{"compound": "MoSi", "space_group": "P213", "system": "(001) facet, 7.3-Å-thick slab", "method": "DFT-LDA", "remark": "doubtful: it includes the strain energy of another functional's geometry", "surface energy [J/m²]": 2.6}
{"compound": "moganite (SiO2)", "method": "r2SCAN meta-GGA", "volume [Å³ per atom]": 13, "measured": "volume 12.67 Å³/atom (298 K, diffraction)"}